When tetragonal ZnHgI4 (P-4m2) (uniaxial strain ∥ [100]: -2.4%, transverse dimensions constant) is calculated with HSE06@PBE, the theoretical bandgap energy is 2.4 eV.
When a 2D slab of indium(II) sulfide (InS) (uniaxial ΔL/L_0 = +0.75% along the in-plane direction orthogonal to a shortest lattice vector) is calculated with PBE, the conduction band minimum below the vacuum level is 4.7 eV.
We ran PBE+U on Na4NiFe2O6 (C2/m) and found that its highest spin magnetic moment among all atomic sites is 2.970 Bohr magnetons.
When monoclinic Ga3AlN4 (Cm) (+2% biaxial (001) strain at constant perpendicular cell length) is calculated with GFN1-xTB (tight binding), the strain energy is 6.939 meV atom⁻¹ and the avg. in-plane stress (+ = tension) is 4.133 GPa.
We ran r2SCAN on AuSn2 (Fm-3m) and found that its volume is 25 Å^3/atom. When AuSn2 (Pbca) is measured, the volume is 23.88 Å³/atom (diffraction).
We ran BLYP on PbMg3S4 (R3m) (at 2 GPa) and found that its CBM effective mass is 0.83 mₑ.
When trigonal PtSeTe (P3m1) (ordered P3m1 structure with 100% unlike-atom pairs) is calculated with r²SCAN+D3(BJ), the volume is 22 Å^3/atom.
When rhombohedral PbSiSb2 (R3m) is calculated with LDA, the formation energy is 0.3 eV per atom.
We ran PBE on rhombohedral magnesium aluminium oxide (MgAl2O4) (R3m) (biaxial ε_∥ = -1%, (0001) plane) and found that its theoretical direct gap E_g,dir is 4.457 eV.
When orthorhombic PtIrGe2 (Pmc2_1) (biaxial ε_∥ = +1.6%, (001) plane) is calculated with LDA, the electronic density of states near the Fermi level (within about 0.2 eV) is 0.170 states/eV per atom.
We ran PBE+D3(BJ) on TaW3S8 (Pmm2) (at 2 GPa) and found that its electronic density of states near the Fermi level (within about 0.4 eV) is 0.217 states/eV per atom.
We ran SevenNet-l3i5 (machine-learned potential) on alpha-wolfram (biaxial ε_∥ = -1.5%, (110) plane) and found that its volume is 16 Å^3/atom. As measured, unstrained W (Im-3m) has a volume of 15.85 Å³/atom (298 K, diffraction).
We ran PBE on rhombohedral V4Ru11Ge5 (R-3m) and found that its formation energy is -0.2 eV per atom.
When monoclinic Li4Co3OF8 (Cm) (+2% biaxial (100) strain at constant perpendicular cell length) is calculated with r2SCAN, the theoretical bandgap energy is 1.4 eV.
We ran PBE on IrNi2Cu (Cmcm) and found that its volume is 12 Å^3/atom.
When orthorhombic Hf2ZrTiO8 (Cmmm) (biaxial ε_∥ = -2.4%, (010) plane) is calculated with PBEsol, the volume is 11 Å^3/atom.
When monoclinic TaVSe5 (P2/m) is calculated with PBEsol, the mean first-shell distance ⟨R⟩ for the Se site is 2.459 Å.
When a 2D slab of SnGeSeTe (uniaxially strained by -1.6% along a shortest lattice vector) is calculated with HSE06@PBE, the theoretical bandgap energy is 0.8 eV.
We ran PBEsol on hexagonal In2GaAlO6 (P-6m2) and found that its Hill shear modulus is 83.22 GPa, its VRH Young's modulus is 218.1 GPa, its C11 is 289.1 GPa, its C12 is 152.5 GPa and its C13 is 136.0 GPa.
When γ-YPS is calculated with PBEsol (remark: doubtful), the hole effective mass m_h* harmonically averaged over directions is 2.261 mₑ.
When CuAu-type InGaAs2 (uniaxially strained by -1.5% along [110]) is calculated with PET-MAD-S 1.6 (machine-learned potential), the strain energy is 0.904 meV atom⁻¹ and the longitudinal stress in uniaxial tension (+) or compression (−) is -0.784 GPa.
We ran PBE on HfZrGe2O8 (Pmmm) and found that its longest center-to-vertex distance in the Hf coordination polyhedron is 2.082 Å.
When Ruddlesden-Popper distrontium stannate (I4/mmm) (biaxial ε_∥ = -2.4%, (100) plane) is calculated with PBE, the CBM effective mass is 0.36 mₑ.
When NiVO3 (Cmcm) is calculated with vdW-DF, the net spin moment is 0.5 μB/atom.
When orthorhombic MoW3S8 (Imm2) is calculated with GFN1-xTB (tight binding), the CBM effective mass is 0.82 mₑ.
When rhombohedral MnFeO3 (R3c) is calculated with SevenNet-0 (machine-learned potential) (remark: not the ground state), the softest optical mode frequency at q = 0 (negative if unstable) is -163.3 cm⁻¹.
When Zn7S5Se2 (I-4m2) is calculated with PBE+D3, the theoretical bandgap energy is 1.9 eV.
We ran MACE-MPA-0+D3(BJ) (machine-learned potential) on rhombohedral Mg2SnSiO6 (R3) (biaxial ε_∥ = +1.5%, (10-10) plane) and found that its volume is 10 Å^3/atom.
We ran PBE on BaSrRu2O6 (Amm2) (+1.5% uniaxial strain along [100], other dimensions held) and found that its nearest-neighbor distance averaged over all atoms is 2.142 Å, its shortest center-to-vertex distance in the O coordination polyhedron is 1.974 Å and its longest center-to-vertex distance in the O coordination polyhedron is 2.072 Å.
When trigonal indium trifluoride (InF3) (P-3m1) (at the lattice parameters of LuF3) is calculated with PBEsol, the softest optical mode frequency at q = 0 (negative if unstable) is 146.9 cm⁻¹ and the one-third of the trace of the high-frequency dielectric tensor is 2.713.
When orthorhombic Li2MnNiO4 (Imma) is calculated with r2SCAN, the highest spin magnetic moment among all atomic sites is 2.900 Bohr magnetons.
We ran PBEsol on monoclinic Cs2AuCuO2 (C2/m) and found that its shear sound speed (polycrystalline) is 1.045 km/s and its elastic Debye temperature θ_D is 116.1 K.